Formula & Space group & System & Functional & Remark & Result & experimental value \\
\hline
SnLa$_{2}$MgO$_{6}$ & R-3 & +2.4% [0001] uniaxial strain & DFT-r2SCAN & - & volume 13.1 Å³ per atom & - \\
K2S & Fm-3m & - & WC & - & volume 32.8 Å³ per atom & volume 33.65 Å³/atom (diffraction) \\
Cs$_{5}$HBr$_{3}$F & Cm & - & SevenNet-l3i5 (machine-learned potential) & - & volume 43.0 Å³ per atom & - \\
AlGaCaTe$_{4}$ & P4/nbm & - & DFT-PBEsol & - & elastic constant C13 16.18 GPa; elastic constant C33 81.01 GPa; elastic constant C44 18.70 GPa; Poisson's ratio (Hill average) 0.264; longitudinal speed of sound in a polycrystal 3.238 km/s; transverse speed of sound in a polycrystal 1.833 km/s & - \\
Pd$_{3}$Na$_{2}$Se$_{4}$ & Fmmm & - & DFT-r2SCAN & - & lowest optical phonon at the zone centre (negative if imaginary) -34.16 cm⁻¹ & - \\
V$_{2}$O & P-3m1 & - & HISS & without LO-TO splitting & highest zone-center phonon frequency 515 cm⁻¹ & - \\
Al$_{3}$PSb$_{2}$ & I-4m2 & (001) in-plane biaxial strain of -3% & DFT-PBEsol & - & computed band gap 0.69 eV & - \\
Sn$_{6}$V$_{5}$Ta & Immm & - & PET-MAD-S 1.6 (machine-learned potential) & - & shear modulus (Hill average) 66.79 GPa; Young's modulus (Hill average) 163.4 GPa; highest zone-centre vibration of the computed cell 332.5 cm⁻¹; energy of mixing from VSn and TaSn in the P6/mmm structure 14.54 meV/atom; Poisson's ratio (Hill average) 0.223; longitudinal speed of sound in a polycrystal 4.903 km/s & - \\